Calculated properties

Mg2CdZn2Se5 in I-4m2 / DFT-PBEsol / electron band mass: 0.12 m0
MgCu2SiSSe3 in Cm, +1.6% biaxial strain parallel to (001), zero out-of-plane strain / DD-r2SCANH / theoretical Eg^dir: 2.326 eV
Co5CuTi6 in Cmmm, -2% biaxial strain in the (100) plane / DFT-PBEsol / unit-cell edge length a: 4.262 Å / unit-cell parameter b: 12.26 Å / cell parameter along the c axis: 5.820 Å / crystal density: 7.051 g cm⁻³ / mean nearest-neighbour (NN) spacing: 2.493 Å / minimum first-shell coordination distance d_min of Ti: 2.480 Å
LaAg2Ga2 in I4/mmm / DFT-r2SCAN / DOS within ~0.2 eV of EF: 0.498 states/eV per atom
Hf9Ta2NbO3 in P-3m1, -1.5% uniaxial strain parallel to [0001] / DFT-r2SCAN / ⟨ε⊥⟩: 0.330 %
CoPdSn2 in P-3m1 / vdW-DF / lowest ω_opt(Γ) (< 0 if imaginary): 120.4 cm⁻¹
Mn in Fm-3m, under an applied pressure of 10 GPa / MS1 / DOS within ~0.2 eV of EF: 1.079 states/eV per atom / average vF: 4.789 10⁵ m/s / enthalpy relative to the P63/mmc phase: -3.96 meV per atom
VFeIrNi in Pmmm, under biaxial strain of +0.5% in the (001) plane / DFT-r2SCAN (remark: doubtful) / volume: 12.5 Å^3/atom
Hf2TiCrN4 in Pmm2, +0.8% biaxial strain in the (100) plane / DFT-r2SCAN / total magnetic moment per atom: 0.29 μB per atom
Y2Ru2O7 in Fd-3m, under biaxial strain of -1% in the (001) plane / DFT-PBEsol / total magnetic moment per atom: 0.06 μB per atom
MgHgSn2P4 in I-4 / DFT-HSE06 / electron band mass: 0.10 m0
Ni2S2ClI in Pmm2 / r2SCAN+rVV10 / E_f: -0.54 eV atom⁻¹
RbCdInCl6 in P312 / AM05 / electron band mass: 0.65 m0
Y3Tl in Pm-3m, -1.5% biaxial strain in the (111) plane / DFT-HSE06 / DOS within ~0.2 eV of EF: 1.298 states/eV per atom / average vF: 2.616 10⁵ m/s / strain energy: 3.862 meV per atom / mean in-plane normal stress in the tension-positive convention: -1.359 GPa
Mg2ZnO3 in I4/mmm, -0.5% biaxial strain in the (100) plane / HSE06@PBE / theoretical bandgap: 4.39 eV
beta-FeSi2, under biaxial strain of -1.5% in the (100) plane / PET-MAD-S 1.6 (machine-learned potential) / volume: 11.8 Å^3/atom [measured: unstrained FeSi2 (Cmce): volume = 12.54 Å³/atom (diffraction)]
Nb2MoSe4Te2 in P3m1 / DFT-r2SCAN / total magnetic moment per atom: 0.19 μB per atom
AgZn5 in P4/mmm / DFT-PBEsol / crystal density: 8.306 g cm⁻³ / mean nearest-neighbour (NN) spacing: 2.697 Å / unit-cell edge length a: 2.760 Å / cell parameter along the c axis: 11.41 Å / mean distance d_avg of the 12 nearest atoms from the Zn site: 2.727 Å
C3H12AlN in R3m, on the lattice of C3H12GaN / rVV10 (remark: doubtful) / harmonic mean of the directional hole effective masses: 3.090 m0
Sc4ZrFe5 in P4/mmm, under an applied pressure of 4 GPa / PBEsol+DMFT / highest long-lived on-site d-electron moment in the paramagnetic (PM) phase: 1.199 μB / maximum short-time (τ = 0) d-shell moment: 2.028 μB / mass enhancement m*/m: 1.947
Pb5CdSe3Te3 in P3m1 / DFT-r2SCAN / harmonic mean of the directional hole effective masses: 0.214 m0
TiTaFePt in F-43m / DFT-PBEsol (remark: without LO-TO splitting) / highest phonon wavenumber at q = 0 (without LO–TO splitting): 220 cm⁻¹
Rb2NaP in P63/mmc / DFT-r2SCAN / electron band mass: 0.17 m0
BaPbSc4O8 in F-43m / GW (G0W0 from r2SCAN) / theoretical Eg^dir: 4.142 eV
B2 TiAu in Pm-3m / DFT-PBEsol / DOS within ~0.2 eV of EF: 1.420 states/eV per atom / average vF: 2.738 10⁵ m/s / spin polarization near the Fermi level: 25.19 % / highest spin moment of any atom: 0.513 μB [measured: TiAu (Pmma): ordered moment = 0.15 μB (for Ti, at 2 K, by neutron diffraction, on a polycrystal)]
LaMnGe in Pmmn, udud magnetic order / DFT (LDA) / theoretical bandgap: 0.00 eV
Ga7AlS8 in P3m1, +2% biaxial strain parallel to (0001), zero out-of-plane strain / rVV10 / harmonic mean of the directional hole effective masses: 0.377 m0 / strain energy: 7.225 meV per atom / mean in-plane normal stress in the tension-positive convention: 2.473 GPa
Ta4V6GeSi in P-3m1, under biaxial strain of +2% in the (0001) plane / PET-OMAD-S (machine-learned potential) / volume: 14.8 Å^3/atom
Sr3HfSnO7 in I4mm / MACE-MPA-0+D3(BJ) (machine-learned potential) / volume: 14.5 Å^3/atom
CaYCo2Si in Imm2 / MACE-MPA-0 (machine-learned potential) (remark: doubtful: it relaxed to a cell whose proportions differ from the given one's by over 8%) / lowest ω_opt(Γ) (< 0 if imaginary): 113.0 cm⁻¹
LuZr4TiGe4 in P4/m / DFT-PBEsol / elastic stiffness c33: 191.1 GPa / elastic stiffness c44: 98.14 GPa / isotropic Poisson ratio (VRH): 0.242 / longitudinal wave velocity of the polycrystalline aggregate: 5.440 km/s / aggregate shear-wave velocity VS: 3.173 km/s / ΘD (elastic): 394.1 K
Y2ScNi9 in R-3m, under an applied pressure of 1.5 GPa / DFT-PBEsol / total magnetic moment per atom: 0.03 μB per atom